{"formula": "S3SeSnTi", "sg": "Cm, No. 8", "case": "2D form, 1 monolayer", "xc": "HSE06+D3(BJ)", "computed bandgap energy [eV]": 0.47}
{"formula": "Cu3Sn", "case": "(001) film, about 10 Å thick, with Al for the outermost Sn", "xc": "hybrid DFT (HSE06)", "computed bandgap energy [eV]": 0.00}
{"formula": "Mg2Si", "sg": "Fm-3m", "case": "(111) surface, 11.0 Å film", "expt.": "bulk Mg2Si (antifluorite, Fm-3m): band gap = 0.77 eV (0 K, indirect)", "xc": "HSE06@PBE", "computed bandgap energy [eV]": 1.00}
{"formula": "CoCuNi2", "sg": "I4/mmm, No. 139", "xc": "DFT (r2SCAN)", "computed bandgap energy [eV]": 0.00}
{"formula": "Pb4S5Sn", "sg": "C2/m, No. 12", "case": "(100) slab, 12.0 Å thick film", "expt.": "bulk Pb0.8Sn0.2S (alloy, Pnma): band gap = 1.22 eV (295 K, diffuse reflectance)", "xc": "DFT (r2SCAN)", "computed bandgap energy [eV]": 1.21}
{"formula": "BSe", "sg": "R-3m", "case": "sheet, 2 layers", "xc": "DFT-LDA", "computed bandgap energy [eV]": 2.25}
{"formula": "Zn2Si2PSb3", "sg": "C2", "xc": "DFT (r2SCAN)", "computed bandgap energy [eV]": 0.95}
{"formula": "Bi2Cl9Cs3", "sg": "P321, No. 150", "case": "(10-11) slab, 10.8 Å thick film", "expt.": "bulk Bi2Cl9Cs3 (Pnma): optical gap = 3.28 eV (spectroscopic ellipsometry)", "xc": "DFT (PBEsol)", "computed bandgap energy [eV]": 3.10}
{"formula": "AgCuW", "case": "(100) slab, t ≈ 11 Å, outermost Ag atoms replaced with Au", "xc": "BEEF-vdW", "computed bandgap energy [eV]": 0.00}
{"formula": "Sn2AsTe", "sg": "R-3m", "case": "(11-20) surface, 8.4 Å film", "xc": "WC", "computed bandgap energy [eV]": 0.00}
{"formula": "MoTa6", "sg": "I4/mmm, No. 139", "case": "(101) slab, 9.6 Å thick film", "xc": "DFT (PBEsol)", "computed bandgap energy [eV]": 0.00}
{"formula": "FeCo5", "sg": "P-62m", "case": "(10-10) surface, 11.1 Å film", "xc": "hybrid DFT (HSE06)", "computed bandgap energy [eV]": 0.00}
{"formula": "Bi2CTi6", "sg": "I4/mmm, No. 139", "case": "(101) slab, 14.5 Å thick film", "xc": "hybrid DFT (HSE06)", "computed bandgap energy [eV]": 0.00}
{"formula": "CrMoW", "sg": "P3m1, No. 156", "xc": "DFT (PBEsol)", "computed bandgap energy [eV]": 0.00}
{"formula": "CaCoGe2Mn", "sg": "I-4m2, No. 119", "case": "(100) slab, 3.9 Å thick film", "xc": "hybrid DFT (HSE06)", "computed bandgap energy [eV]": 0.00}
{"formula": "CoFe2Pd3", "sg": "P4/mmm, No. 123", "case": "(110) slab, 5.6 Å thick film", "xc": "vdW-DF-C09", "computed bandgap energy [eV]": 0.00}